Computed values

formula; space group; system; method; theoretical band gap [eV]; lab value
Co15Zn8LuS32; R3m; -; hybrid DFT (HSE06); 1.35; -
tricalcium tungstate; P21/c; -; hybrid DFT (HSE06); 4.72; band gap 3.6 eV (powder, diffuse reflectance)
rhombohedral C60 polymer (carbon); R-3m; -; hybrid DFT (HSE06); 1.32; C (diamond, Fd-3m): band gap 5.3 eV (298 K)
SnMgCa3Te5; R-3m; -; G0W0 with spin-orbit coupling; 1.02; -
Mo2CoGa3; P4132; -; DFT (LDA); 0.00; -
Ba4Sb2Te; Pnma; -; hybrid DFT (HSE06); 1.48; -
Hf5Ba3O13; I-4m2; -; hybrid DFT (HSE06); 5.03; -
AlInO3; R-3; -; G0W0 with spin-orbit coupling; 5.09; -
CsBaCaH3S; P4/nmm; -; hybrid DFT (HSE06); 1.91; -
potassium bismuthate; P6322; -; hybrid DFT (HSE06); 2.72; KBiO3 (phase not stated): band gap 2.04 eV
Ca2VO4; Pbam; -; hybrid DFT (HSE06); 3.16; -
LiCuCdSiSe4; I-4; -; HSEsol; 2.16; -
ilmenite nickel titanate; R-3; -; hybrid DFT (HSE06); 4.40; -
AlMgGd3Si3O10N2; I41/a; -; hybrid DFT (HSE06); 3.96; -
MgCs2Si4Te8; I-42m; -; hybrid DFT (HSE06); 2.30; -
SbB3N3Br3; Pmn21; start: r²SCAN; GW (G0W0@r2SCAN); 4.20; -